Computed values

YCuOS (space group Pmm2), +1.6% biaxial strain in the (001) plane; revPBE (remark: doubtful: the gap is so narrow that the bands may be crossed or inverted); theoretical smallest direct gap: 0.457 eV
Al2AsBi (space group P-4m2), in the unit cell of Al2AsSb; PBE; theoretical smallest direct gap: 0.191 eV
InB3N4 (space group P-43m); PBEsol (remark: doubtful); hole mass (harmonic mean over directions): 1.013 m_e
NbMoN2 (space group P6_3/mmc), uniaxially strained by +2.4% along [0001]; PBE; density of states within about 0.2 eV of the Fermi level: 0.345 states/eV per atom; energy relative to the unstrained cell: 11.07 meV/atom; uniaxial stress, positive in tension: 14.28 GPa
spinel AgIn5S8, (001) plane strained biaxially by +2%, remaining dimensions unchanged; PBEsol; theoretical band gap: 0.0 eV [expt.: unstrained AgIn5S8 (Fd-3m): band gap = 1.8 eV (300 K)]
TiPtSSe3 (space group P3m1); PBE+D3(BJ); density: 7.035 g/cm³; mean distance to the nearest neighbour: 2.494 Å; lattice constant a: 3.604 Å; lattice constant c: 10.74 Å; mean distance from the Ti site to its 6 nearest neighbours: 2.520 Å
YBa2Cu3O7 (space group Pmmm), -4.5% biaxial strain in the (010) plane, other dimensions held; SevenNet-0 (machine-learned potential); energy relative to the unstrained cell: 47.01 meV/atom; mean in-plane stress, positive in tension: -14.04 GPa
Pt2VSi (space group P21/m); PET-OMat-S (machine-learned potential) (remark: without LO-TO splitting); top optical phonon: 390 cm⁻¹
zinc-blende SnC, uniaxially strained by -1.6% along [110]; PBEsol+D3(BJ); energy relative to the unstrained cell: 3.143 meV/atom; uniaxial stress, positive in tension: -3.876 GPa
MgAg2 (space group C2/m); LAK; density of states within about 0.2 eV of the Fermi level: 0.249 states/eV per atom
delafossite CuRhO2, uniaxially strained by -1.6% along [1-100]; PBEsol; energy relative to the unstrained cell: 1.561 meV/atom; uniaxial stress, positive in tension: -2.272 GPa
K2SbNbO6 (space group Fm-3m); PBE; energy of formation: -2.1 eV per atom
AlB2-type TaB2 (space group P6/mmm), +0.75% biaxial strain in the (0001) plane; PBEsol; density of states within about 0.2 eV of the Fermi level: 0.322 states/eV per atom; mean Fermi velocity: 8.848 10⁵ m/s; energy relative to the unstrained cell: 1.728 meV/atom; mean in-plane stress, positive in tension: 4.012 GPa
tetragonal SiS2 (space group I-42d); PET-OMat-S (machine-learned potential) (remark: without LO-TO splitting); top optical phonon: 528 cm⁻¹ [expt.: SiS2 (bulk chain structure of edge-sharing tetrahedra, Ibam): highest zone-centre phonon = 630 cm⁻¹ (Raman)]
Ag3In (space group P-3m1); PET-OMat-S (machine-learned potential) (remark: without LO-TO splitting); top optical phonon: 154 cm⁻¹
W4Se7Te (space group P3m1), -4.5% isotropic strain within the (0001) plane; GFN1-xTB (tight binding); volume: 17 Å³ per atom
NiCu3 (space group Cmmm), pressurized to 4.5 GPa; AM05; density of states within about 0.2 eV of the Fermi level: 0.492 states/eV per atom; mean Fermi velocity: 5.588 10⁵ m/s
K2WAgI6 (space group Fm-3m); PET-MAD-S 1.6 (machine-learned potential); volume: 38 Å³ per atom
Ni4GeSi3 (space group P2_1); PBE; volume: 12 Å³ per atom
GaSc3O6 (space group R3), +1% isotropic strain within the (0001) plane; r²SCAN+rVV10; hole mass (harmonic mean over directions): 1.266 m_e
Cd3SeTe2 (space group P-3m1); r2SCAN; volume: 26 Å³ per atom
Pt4GeSi (space group C2/m); PBE; energy of formation: -0.5 eV per atom
Mg2CdZnS4 (space group I-42m), (001) plane strained biaxially by +2.4%, remaining dimensions unchanged; PBE; lowest optical phonon at the zone centre (negative if imaginary): 75.93 cm⁻¹; mean electronic relative permittivity: 4.957; long-wavelength refractive index (mean over directions): 2.227; birefringence (extraordinary less ordinary index): -0.047
Mg14AlGa (space group Amm2); PBE+D3(BJ)-ATM; density of states within about 0.4 eV of the Fermi level: 0.390 states/eV per atom
MgSc4CdAl2 (space group R-3m), -1% isotropic strain within the (10-10) plane; PET-OMat-S (machine-learned potential); volume: 21 Å³ per atom
CSi3 (space group P-4m2); PET-OMat-S (machine-learned potential); bulk modulus: 124 GPa
cubic MnZrF6; HSE06; theoretical band gap: 5.7 eV
InSe, 2D sheet; r2SCAN; electron affinity: 4.1 eV
SnMo3Se2Te6 (space group Cm); rev-vdW-DF2; density: 7.097 g/cm³; mean distance to the nearest neighbour: 2.672 Å; lattice constant a: 28.29 Å; lattice constant b: 3.519 Å; lattice constant c: 6.398 Å; β of the conventional cell: 102.2 °
ZrHf3O8 (space group Cmmm); PBE; mean electron mass: 0.88 electron masses
Ge5Si (space group P-3m1), -2% isotropic strain within the (0001) plane; LDA; volume: 21 Å³ per atom
spinel NiIn2O4; PBEsol; volume: 13 Å³ per atom